Computed values

Q: What does PBE+D3(BJ) give for F$_{2}$PRb$_{5}$ (space group P4/mmm, no. 123)?
A: The computed energy gap is 0.00 eV.

Q: What does GW (G0W0 from LDA) give for wurtzite AlP?
A: The computed energy gap is 2.77 eV.
In experiments on AlP (F-43m), the band gap is 2.45 eV (300 K, indirect).

Q: What does WC give for NaReO4 (space group I41/a) (+3.6% biaxial strain in the (001) plane, other dimensions held)?
A: The computed energy gap is 3.70 eV.

Task: estimate the PBE0@PBE result for AsClLaTl (space group R3m, no. 160).
Answer: computed energy gap 3.17 eV

Task: estimate the PBE result for GeSi$_{3}$Ti$_{2}$V$_{2}$ (space group Pm, no. 6) (ε_[100] = +1.2%, uniaxial).
Answer: computed energy gap 0.00 eV

Q: What does PBEsol give for cubic CsPbBr3 (space group Pm-3m)?
A: The computed energy gap is 1.46 eV.

Task: estimate the PBE result for YHfCoNi (space group Pmc21) (+2.4% uniaxial strain along [100], other dimensions held).
Answer: computed energy gap 0.00 eV

Q: What does PBEsol give for alpha-quartz O$_{2}$Si (space group P3$_{2}$21, no. 154) (+2% isotropic strain within the (0001) plane)?
A: The computed energy gap is 5.60 eV.
In experiments on unstrained O2Si (quartz, P3121), the band gap is 9.0 eV (approximate).

Q: What does LDA give for Al$_{8}$Co$_{3}$Cu$_{3}$Pt$_{2}$ (space group Pmm2, no. 25) (+2.4% isotropic strain within the (001) plane)?
A: The computed energy gap is 0.00 eV.

Q: What does PBE give for O$_{6}$Os$_{2}$Rb β-pyrochlore (ε_[001] = -1.5%, uniaxial)?
A: The computed energy gap is 0.00 eV.
Measurements on unstrained O6Os2Rb (Fd-3m) find a band gap of 0 eV (a metal, no gap).

Task: estimate the PBEsol result for Hf3Mo2CrN6 (space group P3m1) (remark: not the ground state).
Answer: computed energy gap 0.00 eV

Q: What does revPBE give for BInP$_{2}$ (space group P3m1, no. 156) (with the lattice vectors of GaBP$_{2}$)?
A: The computed energy gap is 0.00 eV.